Simulation summary

Compound & Space group & Functional & Remark & Result & expt. \\
\hline
YFe$_{2}$Ga$_{2}$C & P4/mmm & r²SCAN & - & crystallographic density D$_{x}$ 7.253 g/cm³; average nearest-neighbor distance ⟨d$_{NN}$⟩ 2.225 Å; a 3.829 Å; c-axis length 5.498 Å; mean distance between the iron site and the 2 closest atoms 1.914 Å & - \\
La$_{2}$Si$_{3}$ & Imm2 & r²SCAN & - & crystallographic density D$_{x}$ 4.765 g/cm³; average nearest-neighbor distance ⟨d$_{NN}$⟩ 2.673 Å; a 4.017 Å; unit-cell edge length b 4.349 Å; c-axis length 14.44 Å; d$_{avg}$ (La site to first-shell neighbours) 3.201 Å & - \\
Cs$_{2}$PdC$_{2}$ & P-3m1 & HSE & - & crystallographic density D$_{x}$ 4.408 g/cm³; average nearest-neighbor distance ⟨d$_{NN}$⟩ 2.244 Å; a 5.706 Å; c-axis length 5.295 Å; mean distance between the cesium site and the 12 closest atoms 3.693 Å & a = 5.624 Å (X-ray powder diffraction) \\
Ba2CaMgC4O12 & Pm & r²SCAN & - & crystallographic density D$_{x}$ 3.778 g/cm³; average nearest-neighbor distance ⟨d$_{NN}$⟩ 1.512 Å; a 6.614 Å; unit-cell edge length b 5.119 Å; c-axis length 7.916 Å; β angle of the conventional unit cell 108.3 deg & - \\
HfV3P2 & I4mm & r²SCAN & - & crystallographic density D$_{x}$ 7.802 g/cm³; average nearest-neighbor distance ⟨d$_{NN}$⟩ 2.501 Å; a 3.552 Å; c-axis length 13.27 Å; d$_{avg}$ (V site to first-shell neighbours) 2.520 Å & - \\
SrCuSn$_{3}$ & I4mm & r²SCAN & - & crystallographic density D$_{x}$ 6.507 g/cm³; average nearest-neighbor distance ⟨d$_{NN}$⟩ 2.807 Å; a 4.878 Å; c-axis length 10.88 Å; d$_{avg}$ (Sn site to first-shell neighbours) 2.881 Å & - \\
Gd$_{3}$KNa$_{2}$S$_{6}$ & C2/m & GGA-PBEsol & - & crystallographic density D$_{x}$ 4.365 g/cm³; average nearest-neighbor distance ⟨d$_{NN}$⟩ 2.795 Å; a 6.941 Å; unit-cell edge length b 12.02 Å; c-axis length 7.214 Å; β angle of the conventional unit cell 108.7 deg & - \\
Cd$_{2}$Mg$_{5}$S$_{7}$ & R3m & GGA-PBEsol & - & crystallographic density D$_{x}$ 2.922 g/cm³; average nearest-neighbor distance ⟨d$_{NN}$⟩ 2.456 Å; a 4.035 Å; c-axis length 69.00 Å; mean distance between the sulfur site and the 4 closest atoms 2.469 Å & - \\
Ta$_{4}$Nb$_{2}$Mo$_{3}$W$_{3}$ & I4/mmm & r²SCAN & - & crystallographic density D$_{x}$ 14.48 g/cm³; average nearest-neighbor distance ⟨d$_{NN}$⟩ 2.788 Å; a 4.558 Å; c-axis length 19.32 Å; average nearest-neighbor distance around Mo (CN = 8) 2.790 Å; average nearest-neighbor distance around W (CN = 8) 2.790 Å & - \\
TaGeSi & F222 & r²SCAN & - & crystallographic density D$_{x}$ 10.13 g/cm³; average nearest-neighbor distance ⟨d$_{NN}$⟩ 2.567 Å; a 4.864 Å; unit-cell edge length b 8.694 Å; c-axis length 8.735 Å; mean distance between the tantalum site and the 10 closest atoms 2.771 Å & - \\
MgNa2SnSSe3 & Cm & r²SCAN & - & crystallographic density D$_{x}$ 3.300 g/cm³; average nearest-neighbor distance ⟨d$_{NN}$⟩ 2.552 Å; a 8.182 Å; unit-cell edge length b 8.294 Å; c-axis length 7.893 Å; β angle of the conventional unit cell 120.6 deg & - \\
Ga₄InAlP₄Sb₂ & C2, #5 & HSE & - & crystallographic density D$_{x}$ 4.566 g/cm³; average nearest-neighbor distance ⟨d$_{NN}$⟩ 2.449 Å; a 5.751 Å; unit-cell edge length b 17.33 Å; c-axis length 5.750 Å; β angle of the conventional unit cell 90.21 deg & - \\
AgTlTe & P4/nmm & r²SCAN & - & crystallographic density D$_{x}$ 8.194 g/cm³; average nearest-neighbor distance ⟨d$_{NN}$⟩ 3.100 Å; a 4.699 Å; c-axis length 8.073 Å; min. NN distance for Ag 2.920 Å & - \\
RuCuBi2O6 & R3 & GGA-PBEsol & not the ground state & crystallographic density D$_{x}$ 8.617 g/cm³; average nearest-neighbor distance ⟨d$_{NN}$⟩ 2.013 Å; a 5.654 Å; c-axis length 14.17 Å; mean distance between the copper site and the 3 closest atoms 1.923 Å & - \\
Rb3Bi3Te2SSe3 & Cm & HSE & - & crystallographic density D$_{x}$ 5.736 g/cm³; average nearest-neighbor distance ⟨d$_{NN}$⟩ 3.035 Å; a 7.576 Å; unit-cell edge length b 13.17 Å; c-axis length 8.568 Å; β angle of the conventional unit cell 107.6 deg & - \\
β-cristobalite SiO$_{2}$ & I-42d & r²SCAN & - & crystallographic density D$_{x}$ 2.215 g/cm³; average nearest-neighbor distance ⟨d$_{NN}$⟩ 1.613 Å; a 4.960 Å; c-axis length 7.324 Å; average nearest-neighbor distance around O (CN = 2) 1.613 Å & a = 5.07, c = 7.17 Å (β-cristobalite); SiO2 (phase not stated): density 2.65 g/cm³ (crystalline) \\